Computed values

MACE-MPA-0 (machine-learned potential) predicts that Ag₂LiScCl₆ (Fm3̄m) has a cell volume per atom of 24 Å³/atom.
SevenNet-0 (machine-learned potential) predicts that NiPt6Ga (P4/mmm) has a cell volume per atom of 15 Å³/atom.
optB88-vdW gives CdSn2CuO4 (P4mm) (at 3 GPa) a cell volume per atom of 15 Å³/atom.
Experiment gives unstrained GaP (F-43m) a volume of 20.24 Å³/atom (diffraction). GFN1-xTB (tight binding) gives wurtzite GaP (+2% biaxial strain parallel to (101̄0)) a cell volume per atom of 23 Å³/atom.
PBEsol predicts that Al₃P₂As (I4̄m2) has a cell volume per atom of 21 Å³/atom.
r2SCAN gives Ti₂CSn MAX phase a cell volume per atom of 15 Å³/atom.
PW91 predicts that Rb₄PCl (P6̄m2) has a cell volume per atom of 37 Å³/atom.
PET-MAD-S 1.6 (machine-learned potential) gives Sn₂Si₂CGe₃ (R3m) (-1% biaxial strain parallel to (0001)) a cell volume per atom of 21 Å³/atom.
MACE-MPA-0 (machine-learned potential) predicts that Co₄SiGe₃ (R3) (+2% biaxial strain parallel to (0001)) has a cell volume per atom of 12 Å³/atom.
MACE-MPA-0 (machine-learned potential) gives LaYIn₂O₆ (P3m1) a cell volume per atom of 14 Å³/atom.
PBEsol predicts that Ga₂NP (P4̄m2) has a cell volume per atom of 15 Å³/atom.
LDA gives GaAlP2 (P-4m2) a cell volume per atom of 20 Å³/atom.
revTPSS predicts that TaNb7C8 (Fmm2) has a cell volume per atom of 11 Å³/atom.
PBE predicts that AlP (P6̄m2) has a cell volume per atom of 17 Å³/atom.
As measured, unstrained ZnS (10-layer polytype, P63mc) has a volume of 19.76 Å³/atom (diffraction). PBE predicts that 10H-ZnS (-1.2% strain applied along the [0001] axis) has a cell volume per atom of 20 Å³/atom.
rev-vdW-DF2 gives MoAl (Cmmm) a cell volume per atom of 15 Å³/atom.
SevenNet-l3i5 (machine-learned potential) gives HfTi₃O₈ (P2/m) a cell volume per atom of 11 Å³/atom.
GFN1-xTB (tight binding) gives In₃BN₄ (P3m1) a cell volume per atom of 14 Å³/atom.
PBEsol gives Cu₂HgGeTe₄ (I4̄2m) (P = 4 GPa) a cell volume per atom of 26 Å³/atom.
BLYP gives Cu₂GaN₂I (I4̄m2) a cell volume per atom of 15 Å³/atom.
PBE gives PdRuGeSi (Pmn2₁) a cell volume per atom of 15 Å³/atom.
r2SCAN predicts that V₂TaTiC₄ (P2/c) (+1.5% biaxial strain parallel to (100)) has a cell volume per atom of 10 Å³/atom.
GFN1-xTB (tight binding) gives GaAl2P3 (I-4m2) a cell volume per atom of 22 Å³/atom.
r2SCAN predicts that Au₉HgSn₂ (C2) (+1% biaxial strain parallel to (001)) has a cell volume per atom of 19 Å³/atom.